Computed values

willemite-II silicon nitride (space group I-43d) was studied in DFT-PBEsol, where its mean atomic volume equals 9.6 Å^3/atom. As measured, Si3N4 (P63/m) has a volume of 10.39 Å³/atom (200 K, diffraction).
Ga3Al3P2N4 (space group Cm) was studied in PET-OMat-S (machine-learned potential), where its mean atomic volume equals 13.8 Å^3/atom.